First-principles data

r2SCAN+rVV10 predicts that Ge2TeSe (space group R3m) has a density ρ of 5.84 g cm⁻³ and an E_coh of 3.43 eV atom⁻¹. DFT-r2SCAN predicts that monoclinic Pb(SCN)₂ (lead(II) thiocyanate) (space group C2/c) (remark: without LO-TO splitting) has a highest Γ-point phonon frequency of 2066 cm-1. As measured, Pb(SCN)2 (C2/c) has a highest zone-centre phonon of 2034 cm⁻¹ (powder, 295 K, Raman). r2SCAN+rVV10 gives antiperovskite Y₃SnC a total magnetic moment per atom of 0.00 μB/atom. G0W0 with spin-orbit coupling predicts that B1 potassium iodide has a calculated bandgap energy of 6.27 eV. As measured, KI (Fm-3m) has a band gap of 6.3 eV (direct).